{"compound": "Au2Na4CSe", "space_group": "Amm2, orthorhombic", "method": "PBE+D3(BJ)", "cell volume per atom [Å^3/atom]": 19.8}
{"compound": "Cu2Ni2Ru", "space_group": "C2/m, monoclinic", "system": "+1.5% biaxial strain in the (100) plane", "method": "CHGNet 0.3.0 (machine-learned potential)", "cell volume per atom [Å^3/atom]": 12.0}
{"compound": "ordered Hg0.5Zn0.5S", "space_group": "P3m1, trigonal", "system": "+0.8% biaxial strain in the (0001) plane", "method": "PET-OMAD-S+D3(BJ) (machine-learned potential)", "cell volume per atom [Å^3/atom]": 21.6}
{"compound": "Sn4PbTe5", "space_group": "I4/mmm, tetragonal", "system": "+2% biaxial strain in the (100) plane", "method": "PBEsol", "cell volume per atom [Å^3/atom]": 32.5}
{"compound": "B2 PdMn", "space_group": "Pm-3m, cubic", "method": "r2SCAN", "cell volume per atom [Å^3/atom]": 15.0, "expt.": "volume = 15.63 Å³/atom (diffraction)"}
{"compound": "Sc2PbS4", "space_group": "Pnma", "system": "-1.2% biaxial strain in the (001) plane", "method": "PET-MAD-S 1.6 (machine-learned potential)", "cell volume per atom [Å^3/atom]": 21.4, "expt.": "unstrained Sc2PbS4 (Pnma): volume = 21.40 Å³/atom (diffraction)"}
{"compound": "WTi", "space_group": "Cmmm, orthorhombic", "system": "+3% biaxial strain in the (010) plane", "method": "EAM (force field)", "cell volume per atom [Å^3/atom]": 17.4}
{"compound": "Nb2SC MAX phase", "method": "PBEsol", "cell volume per atom [Å^3/atom]": 13.3}